Calculated properties

Pb₂SeTe (R-3m) / MS2 (remark: doubtful: it includes the strain energy of another functional's geometry) / enthalpy of formation: -0.44 eV per atom
HfN (hafnium nitride) (P6₃/mmc) / DFT-PBEsol (remark: without LO-TO splitting) / highest-frequency Γ mode without LO–TO splitting: 672 cm-1
stannite-type copper manganese tin sulfide, under biaxial strain of +1.5% in the (100) plane / DFT-PBE / c: 11.05 Å / ρ_calc: 4.265 g/cm3 / nearest-neighbor distance averaged over all atoms: 2.355 Å / minimum first-shell coordination distance d_min of Cu: 2.325 Å / maximum first-shell Cu–neighbour separation r_max: 2.333 Å / relative change in the (100) interplanar spacing: -2.008 % [experiment: unstrained Cu2MnSnS4 (tetragonal, I-42m): density 4.38 g/cm³; unstrained Cu2MnSnS4 (I-42m): a = 5.517, c = 10.806 Å (single crystal, 300 K, single-crystal neutron diffraction)]
B2 NbRu (Pm-3m) / DFT-PBEsol / DOS near EF (about ±0.2 eV): 1.553 states/eV per atom / Fermi velocity averaged over the Fermi surface: 3.151 10⁵ m/s
BaSr₂Pb₃O₉ (P-3m1) / DFT-r2SCAN (remark: doubtful) / DOS near EF (about ±0.4 eV): 0.089 states/eV per atom
ZrWS₂ (Pmm2) / DFT-PBEsol / DOS near EF (about ±0.2 eV): 0.548 states/eV per atom / Fermi velocity averaged over the Fermi surface: 4.643 10⁵ m/s
Ru₃Co₅ (Pmm2), under biaxial strain of +3% in the (010) plane / MACE-MPA-0 (machine-learned potential) / strain energy per atom: 27.88 meV per atom / ⟨σ∥⟩ (tension positive): 11.46 GPa
Fe2Co2Pd (I4mm) / MACE-MPA-0 (machine-learned potential) (remark: doubtful: it relaxed to a cell whose proportions differ from the given one's by over 8%) / cell volume per atom: 12.5 Å3/atom